At the GGA-PBE level, monoclinic Mg7ZnO8 in P2/m (+3% biaxial strain in the (010) plane) shows a lowest optical phonon at the zone centre (negative if imaginary) of 113.4 cm⁻¹, a mean electronic relative permittivity of 3.468 and a long-wavelength refractive index (mean over directions) of 1.862.
According to PET-OMat-S (machine-learned potential), trigonal CoSnN2 in P3m1 has a lowest optical phonon at the zone centre (negative if imaginary) of 79.35 cm⁻¹.
According to GFN1-xTB (tight binding), HfSi3C4 in P-4m2 has a mean electron mass of 0.78 electron masses.
According to HSEsol, a 2D sheet of ZrTiSn2S8 (+1.5% biaxial strain in its plane) has an electron affinity of 5.66 eV.
According to DFT-LDA, orthorhombic In2AlN3 in Immm has a computed smallest direct gap of 0.950 eV.
According to GGA-PBEsol, trigonal Hf4Nb2CN5 in P-3m1 has an energy of formation of -1.56 eV per atom.
At the rev-vdW-DF2 level, rhombohedral ZnSnO3 (zinc metastannate) in R3m (-1.2% biaxial strain in the (0001) plane) shows a volume of 12.1 Å³ per atom.
At the PW91 level, monoclinic Cd4SSeTe2 in P2/m shows a volume of 25.5 Å³ per atom.
According to GGA-PBE, orthorhombic Nb2O5 (niobium(V) oxide) in Pmmn (+2.25% biaxial strain in the (010) plane) has a hole mass (harmonic mean over directions) of 2.116 m_e.
According to SevenNet-l3i5 (machine-learned potential), orthorhombic HfTi2NbSi8 in Amm2 (+1.5% biaxial strain in the (001) plane) has an energy relative to the unstrained cell of 5.753 meV/atom and a mean in-plane stress, positive in tension of 4.040 GPa.
According to rVV10, orthorhombic SnO (stannous oxide) in Pmn2_1 has a computed band gap of 1.44 eV. Experimentally, SnO (P4/nmm) has a band gap of 0.7 eV.
According to PBE+D3(BJ), hexagonal SnSSe in P6_3mc (-0.75% biaxial strain in the (0001) plane) has a strain normal to the (0001) plane of 0.549 %.
At the PBEsol+U level, hexagonal Ti4InAlO2 in P-6m2 (-1.6% biaxial strain in the (10-10) plane) shows a density of states within about 0.2 eV of the Fermi level of 0.613 states/eV per atom.
At the PET-MAD-S 1.6 (machine-learned potential) level, GeSi7 in P3m1 (remark: without LO-TO splitting) shows a top optical phonon of 500 cm⁻¹.
According to LAK, CdMnO2 in R-3m (remark: not the ground state) has a net moment of 1.25 μB per atom.
At the PBEsol0 level, tetragonal Sr2HfSnO6 in I4/m shows a computed smallest direct gap of 6.210 eV.
At the MACE-MPA-0 (machine-learned potential) level, monoclinic SnGe2 in C2/m (+1% biaxial strain in the (001) plane) shows an energy relative to the unstrained cell of 1.287 meV/atom and a mean in-plane stress, positive in tension of 0.751 GPa.
According to GGA-PBEsol, orthorhombic Zr4SiC in Imma (on the lattice of Ti4SiC) has a density of states within about 0.4 eV of the Fermi level of 0.578 states/eV per atom.
According to PET-OMat-S (machine-learned potential), CuCrS2 in R-3m has a volume of 18.6 Å³ per atom. Measurements on CuCrS2 (R3m) find a volume of 16.35 Å³/atom (300 K, diffraction).
According to GFN1-xTB (tight binding), trigonal InGaAlP3 in P3m1 has a volume of 23.1 Å³ per atom.
At the GGA-PBEsol level, monoclinic MgPdTe4 in P2_1/c (+0.5% biaxial strain in the (010) plane) shows a longest distance from Te to its first shell of neighbours of 2.994 Å and a strain normal to the (010) plane of -0.495 %.
According to rSCAN, monoclinic CoPtNi2Si4 in Pm (-1.2% biaxial strain in the (001) plane) has a density of states within about 0.2 eV of the Fermi level of 0.260 states/eV per atom.
At the r2SCAN meta-GGA level, monoclinic Y2TaNbO8 in P2 (at 12 GPa) shows a longest distance from Nb to its first shell of neighbours of 1.945 Å and a change in volume of -6.429 %.
At the DFT-LDA level, GaAlSb2 in Cm shows a volume of 28.0 Å³ per atom.
According to DFT-LDA, Sn3C2Ge in P3m1 (at 2 GPa) has a density of states within about 0.2 eV of the Fermi level of 0.248 states/eV per atom.
According to SevenNet-0 (machine-learned potential), trigonal In2AlAs3 in P3m1 has an elastic constant C44 of 18.09 GPa, a Poisson's ratio (Hill average) of 0.314, a Vickers hardness (empirical estimate) of 3.173 GPa, a longitudinal speed of sound in a polycrystal of 4.006 km/s, a transverse speed of sound in a polycrystal of 2.084 km/s and an elastic Debye temperature of 229.9 K.
According to PBE+D3(BJ), trigonal VSnSe4 in P-3m1 has an elastic constant C13 of 24.56 GPa, an elastic constant C33 of 43.40 GPa, an elastic constant C44 of 11.79 GPa and a largest spin moment on one atom of 1.250 μB.
At the SevenNet-l3i5 (machine-learned potential) level, trigonal Ta2Nb4C3 in P-3m1 (+1.5% uniaxial strain along [1-100]) shows a volume of 14.4 Å³ per atom.
At the RPBE level, orthorhombic Fe4TeSeO12 in Cmmm shows a net moment of 0.30 μB per atom.
At the GGA-PBEsol level, trigonal AuCrTe2 in P-3m1 shows a volume of 22.7 Å³ per atom.
At the GGA-PBE level, hexagonal Zr10Al3Sb3 in P-62m (-2.4% biaxial strain in the (0001) plane) shows a volume of 21.0 Å³ per atom.
According to GGA-PBE, BiSeCl in Pnma (+2.25% shear strain between [010] and [001]) has a hole mass (harmonic mean over directions) of 1.015 m_e.